First-principles data

Task: estimate the r2SCAN+U result for Zn2Ni3O8 (space group C2/m).
Answer: K0 172 GPa

Q: What does r2SCAN meta-GGA give for MgBeSe2 (space group I-42d)?
A: The K0 is 63 GPa.

Task: estimate the r2SCAN meta-GGA result for ZnIn2Te4 (space group I-4).
Answer: K0 28 GPa

Task: estimate the r2SCAN+rVV10 result for ZnSnBi2 (space group I-42d).
Answer: K0 42 GPa

Task: estimate the r2SCAN meta-GGA result for RbPrTe4 (space group P4/nbm).
Answer: K0 26 GPa

Task: estimate the r2SCAN+rVV10 result for K2CuNbS4 (space group Fddd).
Answer: K0 25 GPa

Task: estimate the r2SCAN+rVV10 result for NaSrZrSbO6 (space group F-43m).
Answer: K0 178 GPa

Task: estimate the r2SCAN+U result for natisite-type lithium vanadyl silicate.
Answer: K0 114 GPa
When it is measured, the bulk modulus is 99 GPa (single crystal, 295 K, high-pressure single-crystal XRD to 8.5 GPa).

Task: estimate the r2SCAN meta-GGA result for lead metagermanate (space group R-3).
Answer: K0 34 GPa
Experimentally, PbGeO3 (Pm-3m) has a bulk modulus of 196 GPa (powder, Birch-Murnaghan fit to diamond-anvil-cell P-V data).

Q: What does r2SCAN meta-GGA give for ZrFeIr (space group Imma)?
A: The K0 is 198 GPa.

Task: estimate the r2SCAN+rVV10 result for Sc3ZrCu2 (space group Fd-3m).
Answer: K0 92 GPa

Task: estimate the r2SCAN+rVV10 result for SbTeS3 (space group P21/m).
Answer: K0 34 GPa

Q: What does r2SCAN meta-GGA give for Cu2FeGeSe4 (space group Pmn21)?
A: The K0 is 67 GPa.

Q: What does r2SCAN meta-GGA give for lithium magnesium germanate (space group Pmn21)?
A: The K0 is 91 GPa.

Task: estimate the r2SCAN meta-GGA result for Y5Mg4Ru4 (space group I4/mmm).
Answer: K0 66 GPa

Q: What does r2SCAN meta-GGA give for double perovskite Ba2ScSbO6?
A: The K0 is 154 GPa.

Task: estimate the r2SCAN meta-GGA result for Cu2CdGeTe3Se (space group Cm).
Answer: K0 54 GPa

Task: estimate the r2SCAN meta-GGA result for Ti3Mn (space group Fm-3m).
Answer: K0 90 GPa

Task: estimate the r2SCAN+rVV10 result for BiGaS3 (space group P21/m).
Answer: K0 28 GPa

Task: estimate the r2SCAN meta-GGA result for ScRhSi2 (space group Pnma).
Answer: K0 150 GPa

Q: What does r2SCAN+U give for MgCoF6 (space group R-3)?
A: The K0 is 41 GPa.

Q: What does r2SCAN meta-GGA give for Ta2WRe (space group Fm-3m)?
A: The K0 is 280 GPa.

Task: estimate the r2SCAN+U result for Ni3O4 (space group Cmmm).
Answer: K0 165 GPa

Q: What does r2SCAN meta-GGA give for TaNi5Zn2 (space group I4/mmm)?
A: The K0 is 200 GPa.

Q: What does r2SCAN+rVV10 give for scheelite-type silver pertechnetate?
A: The K0 is 59 GPa.

Task: estimate the r2SCAN meta-GGA result for Ti2CuSi2 (space group C2/m).
Answer: K0 158 GPa

Task: estimate the r2SCAN meta-GGA result for RbPd3O6 (space group C2/m).
Answer: K0 55 GPa

Q: What does r2SCAN+rVV10 give for KAuSe2 (space group P4/mbm)?
A: The K0 is 28 GPa.

Q: What does r2SCAN meta-GGA give for Cu3Au-type TiPt3?
A: The K0 is 259 GPa.

Task: estimate the r2SCAN meta-GGA result for HgSnS3 (space group P21/m).
Answer: K0 36 GPa

Q: What does r2SCAN meta-GGA give for Sc3Co2Si3 (space group Cmcm)?
A: The K0 is 126 GPa.

Task: estimate the r2SCAN meta-GGA result for ilmenite-type magnesium titanate.
Answer: K0 179 GPa
Measurements on MgTiO3 (R-3) find a bulk modulus of 161 GPa (single crystal, high-pressure single-crystal X-ray diffraction).